formula  symmetry  system  method  result  lab value
In7GaP8  Fmm2  neutral P vacancy (site 4 of 4), 32-atom cell  DFT (LDA)  calculated largest Eg near the Fermi energy 0.265 eV; calculated occupied-unoccupied gap 0.000 eV  -
(101) tetragonal AlRu3Ti2 surface  P4/mmm, tetragonal  8.6 Å thick  DFT (r2SCAN)  γ_surf 3.0 J/m2  -
triclinic GaAl5P5As  P1, triclinic  -  DFT (r2SCAN)  volume 21 Å3/atom  -
(110) tetragonal ordered InAs0.5Sb0.5 surface  I-42d, tetragonal  6.7 Å thick  hybrid DFT (HSE06)  calculated energy gap 0.8 eV  InAs0.5Sb0.5 (alloy, zinc blende, F-43m): band gap = 0.11 eV (film, 5 K, magneto-infrared transmission)
PrRh2Si2  I4/mmm  (100) surface, 6.1 Å film  PBEsol+U+SOC  total magnetic moment per atom 0.4 μ_B/atom  -
trigonal Ni2ZrLaGe2  P-3m1, trigonal  neutral V_Ni, 24-atom cell, chemical potentials of the pure elements  DFT (r2SCAN)  formation enthalpy 1.0 eV  -
(10-10) hexagonal SnTi2 surface  P63/mmc, hexagonal  16.3 Å thick  r²SCAN-L  DOS within ~0.2 eV of EF 0.921 states/eV per atom  -
GdScSi  I4/mmm  (100) surface, 8.3 Å film  DFT (r2SCAN)  vacuum work function 3.4 eV  -